Calculated properties

bismuth telluride (R-3m), biaxially strained by -0.8% in the (0001) plane by PET-OMAD-S+D3(BJ) (machine-learned potential) (remark: without LO-TO splitting) → highest optical phonon frequency at Γ 140 1/cm; vs experiment: unstrained Bi2Te3 (rhombohedral, R-3m): highest zone-centre phonon 133 cm⁻¹ (300 K, Raman)
hcp Mg (P63/mmc), +3% biaxial strain in the (10-10) plane, other dimensions held by GGA-PBE → electronic density of states near the Fermi level (within about 0.2 eV) 0.426 states/eV per atom, elastic strain energy 11.07 meV atom⁻¹, average in-plane normal stress (+ tensile, − compressive) 2.223 GPa
SrZrO2 (R3m) by MACE-MPA-0 (machine-learned potential) → formation energy -2.6 eV per atom
GdRh3B (Pm-3m), under uniaxial strain of -2.4% in the [001] direction by GGA-PBEsol → total magnetic moment per atom 1.4 μB/atom; vs experiment: unstrained GdRh3B (cubic perovskite, Pm-3m): saturation moment per atom 1.374 μB (ceramic, 2 K, isothermal magnetisation)
ScGaN2 (R-3m) by GGA-PBEsol → a 3.105 angstrom, lattice parameter c 14.75 angstrom, crystallographic density D_x 5.771 g/cc, average nearest-neighbor distance ⟨d_NN⟩ 2.162 angstrom, shortest interatomic distance involving Ga 2.149 angstrom
ordered InSe0.75S0.25 (P3m1) by DFT-LDA → volume per atom 27 Å^3/atom
ordered Sc0.8Al0.2N (R-3m), under +3.6% shear between [11-20] and [0001] by GGA-PBEsol → elastic strain energy 6.525 meV atom⁻¹, shearing stress (τ) 5.462 GPa
ordered W0.5Mo0.5S2 (P-6m2) by r2SCAN+rVV10 → calculated minimum direct band gap 1.585 eV; vs experiment: W0.5Mo0.5S2 (alloy, P63/mmc): smallest direct gap 1.85 eV (photoluminescence)
Ca3O2Se (P-3m1) by r2SCAN meta-GGA → CBM effective mass 0.50 m_e
TiNbC2 (R-3m) by GGA-PBEsol → volume per atom 10 Å^3/atom
orthorhombic nickel monosilicide (Pnma), biaxially strained by -3% in the (010) plane by WC (remark: doubtful: the k-mesh, or the interpolation on it, may be too coarse) → electronic density of states near the Fermi level (within about 0.2 eV) 0.231 states/eV per atom
dicesium trisulfide (Cmc21) by r2SCAN meta-GGA → volume per atom 35 Å^3/atom; vs experiment: volume 34.21 Å³/atom (diffraction)
IrPd3Si4 (Pm) by GGA-PBE → volume per atom 15 Å^3/atom
Hf4S7Se (R3m) by HSE06 hybrid DFT → calculated minimum direct band gap 1.120 eV
ordered Bi2S1.5Te1.5 (Immm) by MACE-MPA-0 (machine-learned potential) → formation energy 0.0 eV per atom
MgSO (R3m) by CHGNet 0.3.0 (machine-learned potential) → volume per atom 14 Å^3/atom
Sn2ZrPtS4Se4, sheet, +3% uniaxial strain in its plane, at right angles to a shortest lattice vector, other dimensions held by PBE0@PBE → calculated minimum direct band gap 1.703 eV
BaAl2HfO6 (Imm2) by MACE-MPA-0 (machine-learned potential) → formation energy -3.1 eV per atom
YLuO3 (R3c), -1.5% uniaxial strain along [11-20] by GGA-PBEsol → CBM effective mass 0.44 m_e
HfZr3CN3 (Amm2), under uniaxial strain of -1.2% in the [001] direction by PET-OMat-S (machine-learned potential) → elastic strain energy 2.506 meV atom⁻¹, uniaxial stress (+ tensile, − compressive) -5.585 GPa
GeSi3 (R3m), +1.5% biaxial strain in the (0001) plane by Tersoff (force field) (remark: without LO-TO splitting) → highest optical phonon frequency at Γ 503 1/cm; vs experiment: Si0.75Ge0.25 (diamond-type random alloy, Fd-3m): highest zone-centre phonon 502 cm⁻¹ (film, 300 K, Raman scattering)
Al3As2Sb (Imm2), biaxially strained by +1% in the (001) plane by HSE06@PBE → calculated bandgap 1.7 eV
cubic LaAlO3 (Pm-3m), +0.75% biaxial strain in the (001) plane by GGA-PBEsol → calculated minimum direct band gap 3.429 eV; vs experiment: unstrained LaAlO3 (perovskite, R-3c): band gap 5.6 eV
Zr5TiN6 (Pmmm), biaxially strained by -1% in the (001) plane by rSCAN → calculated bandgap 0.0 eV
Ru2NiSi6 (Immm) by MACE-MPA-0 (machine-learned potential) (remark: without LO-TO splitting) → highest optical phonon frequency at Γ 413 1/cm
1T-tin diselenide (P-3m1), under uniaxial strain of -0.75% in the [0001] direction by PBE+D3(BJ) → elastic strain energy 0.149 meV atom⁻¹, uniaxial stress (+ tensile, − compressive) -0.206 GPa
TiVO4 (Cmmm) by GGA-PBEsol → electronic density of states near the Fermi level (within about 0.2 eV) 0.460 states/eV per atom, spin polarization near the Fermi level 97.37 %, largest single-site spin moment (m_max) 0.735 Bohr magnetons, total energy with respect to the Pmn21 structure -39.86 meV atom⁻¹
SiH (P-3m1) by r2SCAN+D3(BJ) → volume per atom 16 Å^3/atom; vs experiment: volume 17.15 Å³/atom (diffraction)
AuAg2Sn (P3m1) by PET-OMat-S (machine-learned potential) (remark: without LO-TO splitting) → highest optical phonon frequency at Γ 148 1/cm
cubic perovskite BiAlO3 (Pm-3m) by PBE+D3(BJ) → lowest zone-center optical phonon frequency (negative if imaginary) -159.4 1/cm, one-third of the trace of the high-frequency dielectric tensor 7.996, static refractive index n(0) averaged over directions 2.828, extraordinary minus ordinary refractive index 0.000
ordered PbS0.5Se0.5 (P-4m2) by GGA-PBE (remark: doubtful) → hole effective mass (harmonic mean over directions) 0.610 m_e
ordered Hf0.5Ti0.5Se2, two-dimensional (2D) nanosheet, +4% uniaxial strain along the shortest lattice vector by PET-OMAD-S (machine-learned potential) → elastic strain energy 10.42 meV atom⁻¹, uniaxial stress (tension positive) 2.179 N/m